{"compound": "GaAlPBi", "space_group": "P-4m2", "method": "mBEEF", "mean atomic volume [Å^3/atom]": 26}
{"compound": "Ca2CN2BrI", "space_group": "Cm", "method": "PET-MAD-S 1.6 (machine-learned potential)", "mean atomic volume [Å^3/atom]": 23}
{"compound": "LiFeF4", "space_group": "Cmmm", "system": "+1.6% uniaxial strain along [100]", "method": "r2SCANh", "mean atomic volume [Å^3/atom]": 11}
{"compound": "MoAgCu2", "space_group": "Pmm2", "method": "DFT (LDA)", "mean atomic volume [Å^3/atom]": 14}
{"compound": "Zr2NbC2N", "space_group": "I4/mmm", "method": "MACE-MPA-0 (machine-learned potential)", "mean atomic volume [Å^3/atom]": 12}
{"compound": "aluminum antimonide (AlSb)", "method": "DFT (LDA)", "mean atomic volume [Å^3/atom]": 28, "measured": "volume 28.86 Å³/atom (diffraction)"}
{"compound": "RbBeAs", "space_group": "P-6m2", "method": "DFT-HSE06", "mean atomic volume [Å^3/atom]": 24}
{"compound": "Cd3Hg2Se5", "space_group": "R3m", "system": "-1% biaxial strain in the (10-10) plane", "method": "DFT-r2SCAN", "mean atomic volume [Å^3/atom]": 29}
{"compound": "CsAuCdTe2", "space_group": "Cmme", "method": "DFT (LDA)", "mean atomic volume [Å^3/atom]": 34}
{"compound": "SnCd2SSe2", "space_group": "P3m1", "method": "DFT-r2SCAN", "mean atomic volume [Å^3/atom]": 23}
{"compound": "TiPd7", "space_group": "Fm-3m", "system": "+3% biaxial strain in the (001) plane", "method": "PET-OMat-S (machine-learned potential)", "mean atomic volume [Å^3/atom]": 15}
{"compound": "Pb3SnSe4", "space_group": "P4/mmm", "method": "DFT-PBEsol", "mean atomic volume [Å^3/atom]": 28}
{"compound": "TaTi2C2N", "space_group": "P3m1", "method": "DFT (LDA)", "mean atomic volume [Å^3/atom]": 10}
{"compound": "AgBC4PN3", "space_group": "R3m", "method": "PET-OMAD-S (machine-learned potential)", "mean atomic volume [Å^3/atom]": 20}
{"compound": "Au5ZnAl2", "space_group": "Cmmm", "method": "SevenNet-l3i5 (machine-learned potential)", "remark": "doubtful: it relaxed to a cell whose proportions differ from the given one's by over 8%", "mean atomic volume [Å^3/atom]": 17}
{"compound": "Mg2BiS", "space_group": "R-3m", "method": "r2SCAN+rVV10", "mean atomic volume [Å^3/atom]": 22}
{"compound": "Si2Te3S", "space_group": "C2", "method": "PET-OMAD-S (machine-learned potential)", "remark": "doubtful: it relaxed to a cell whose proportions differ from the given one's by over 8%", "mean atomic volume [Å^3/atom]": 29}
{"compound": "Ge2AlTaO6", "space_group": "Pmm2", "method": "DFT-PBEsol", "mean atomic volume [Å^3/atom]": 12}
{"compound": "In4Bi3Sb", "space_group": "P-43m", "method": "DFT-r2SCAN", "mean atomic volume [Å^3/atom]": 38}
{"compound": "Ca2Co3Au", "space_group": "R-3m", "method": "DFT-HSE06", "mean atomic volume [Å^3/atom]": 19}
{"compound": "CsLaTeSe", "space_group": "R3m", "method": "DFT-r2SCAN", "mean atomic volume [Å^3/atom]": 40}
{"compound": "TlCu3O2", "space_group": "P2", "method": "DFT-PBEsol", "mean atomic volume [Å^3/atom]": 16}
{"compound": "carbon diselenide (CSe2)", "space_group": "R-3c", "method": "PET-OMAD-S+D3(BJ) (machine-learned potential)", "mean atomic volume [Å^3/atom]": 25}
{"compound": "TaNb3C2Sb2", "space_group": "P3m1", "method": "DFT-PBEsol", "mean atomic volume [Å^3/atom]": 16}